Computed values

PBE run on Al3As2Sb (P3m1), P substituting for As (site 1 of 2), 1 in 8 finished: calculated widest gap near the Fermi level = 0.586 eV, calculated gap between filled and empty levels = 0.586 eV
r2SCAN run on Ge3Si3N8 (R-3m), S substituting for N (next to 2 Ge and 2 Si), 1 in 16 finished: lattice constant a = 5.751 Å, lattice constant c = 14.05 Å, mean distance from the doped site to its 4 nearest neighbours = 2.214 Å, change in volume per atom = 5.129 %
r2SCAN run on NiAs-type TiS, (101̄0) surface plane, 11.3 Å film finished: calculated band gap = 0.00 eV
PBE+D3(BJ) run on Hg₂SeTe (Pmc2₁), (110) surface plane, 11.6 Å film finished: ionization potential = 5.09 eV
PBE run on AlBN₂ (P3m1), (112̄0) surface plane, 8.6 Å film finished: calculated smallest direct gap = 2.685 eV
PBE+D3 run on Al₅GaSb₆ (P3m1), neutral Li at an interstitial site, 36-atom cell, from the pure elements (remark: doubtful: it includes the strain energy of another functional's geometry) finished: formation energy = 0.37 eV
PBE+D3(BJ) run on SnTiS₄ (P2/m), two-dimensional structure, 1 layer finished: cleavage energy = 0.40 J/m2
HSE06@PBE run on Ta₂O₅ (Cmmm), (010) surface plane, 13.1 Å film finished: calculated smallest direct gap = 3.756 eV [experiment: bulk Ta2O5 (Amm2): band gap = 4.0 eV (powder, diffuse reflectance)]